Calculated properties

With r²SCAN, we obtain for Ti₃Mo₃B₄ (Amm2, no. 38) a volume of 11.3 Å³ per atom. Calculations on Sr2Hf7O16 (R-3) with r²SCAN+rVV10 yield a volume of 12.4 Å³ per atom. With r²SCANh, we obtain for hexagonal barium aluminate (P6₃, no. 173) a volume of 14.8 Å³ per atom. Measurements on it find a volume of 14.95 Å³/atom (diffraction). With HSE, we obtain for Cu₂BeGeSe₄ (I4̄, no. 82) a volume of 20.4 Å³ per atom. With HSEsol, we obtain for Li₂GeTe₃ (Cmc2₁, no. 36) a volume of 29.6 Å³ per atom. With r²SCAN, we obtain for EuGdAlO₄ (I4mm, no. 107) a volume of 11.9 Å³ per atom. Calculations on Ba5Nb4O15 (P-3m1) with HSEsol yield a volume of 13.9 Å³ per atom. Experiment gives Ba5Nb4O15 (P-3m1) a volume of 14.28 Å³/atom (298 K, diffraction). Calculations on Sc₅Sb₄S (R3̄m, no. 166) with r²SCAN+rVV10 yield a volume of 23.5 Å³ per atom. With HSE, we obtain for cubic perovskite BTO a volume of 12.6 Å³ per atom. As measured, it has a volume of 13.61 Å³/atom (diffraction). Calculations on Pd₅GeSb (P4/mmm, no. 123) with r²SCAN yield a volume of 16.2 Å³ per atom. Calculations on La2NiTiO6 (P21/m) with r²SCAN+U yield a volume of 12.2 Å³ per atom. Calculations on ZrNbO4 (C2/m) with r²SCAN yield a volume of 14.0 Å³ per atom.